First-principles data

Q: What does r2SCAN give for Cu₂LaSi (space group Cmcm)?
A: The mean atomic volume is 18.4 A^3/atom.

Task: estimate the PET-MAD-S 1.6 (machine-learned potential) result for Pd₂Pt₂La₂P₃ (space group I4̄m2).
Answer: mean atomic volume 18.9 A^3/atom

Task: estimate the EAM (force field) result for Ni₉PdCo₂ (space group P4/mmm).
Answer: mean atomic volume 11.3 A^3/atom

Task: estimate the PBEsol result for Zn₄Sr₃Si₂ (space group C2/m) (+2.25% biaxial strain in the (001) plane).
Answer: mean atomic volume 24.2 A^3/atom

Q: What does HSE06 give for Co₂CuFeLa₄Ge₈ (space group Cm) (at 5 GPa)?
A: The mean atomic volume is 18.5 A^3/atom.

Task: estimate the PET-OMat-S (machine-learned potential) result for Ni₄PdCo₂Pt (space group Pmmm) (+0.5% uniaxial strain along [100]).
Answer: mean atomic volume 12.1 A^3/atom

Task: estimate the PBEsol result for Ni₈Mg (space group I4/mmm) (spins alternating (001) planes).
Answer: mean atomic volume 10.9 A^3/atom

Task: estimate the PET-OMat-S (machine-learned potential) result for CuNiCo₂ (space group P4mm).
Answer: mean atomic volume 11.1 A^3/atom

Q: What does EAM (force field) give for PdCu4Ag (space group F-43m)?
A: The mean atomic volume is 13.5 A^3/atom.

Q: What does PBEsol give for InAg₃AuNi (space group P6̄m2)?
A: The mean atomic volume is 16.5 A^3/atom.

Task: estimate the rVV10 result for Sn₃CuAg₈ (space group P3m1).
Answer: mean atomic volume 20.3 A^3/atom

Measurements on HgTe (F-43m) find a volume of 33.50 Å³/atom (diffraction).
Task: estimate the r2SCAN result for wurtzite HgTe (space group P6₃mc).
Answer: mean atomic volume 35.6 A^3/atom

Task: estimate the r2SCAN result for MoWO₆ (space group P3m1).
Answer: mean atomic volume 14.1 A^3/atom

Q: What does LDA give for Ba2MgSeO6 (space group Fm-3m) (-2.4% biaxial strain in the (001) plane)?
A: The mean atomic volume is 11.9 A^3/atom.

Q: What does PET-OMat-S (machine-learned potential) give for Ag₃Au₂Pt₄ (space group C2/m)?
A: The mean atomic volume is 16.7 A^3/atom.

When unstrained Zn3P2 (P42/nmc) is measured, the volume is 18.59 Å³/atom (diffraction).
Q: What does PBEsol give for α-Zn3P2 (space group P42/nmc) (+2.4% uniaxial strain along [001])?
A: The mean atomic volume is 18.0 A^3/atom.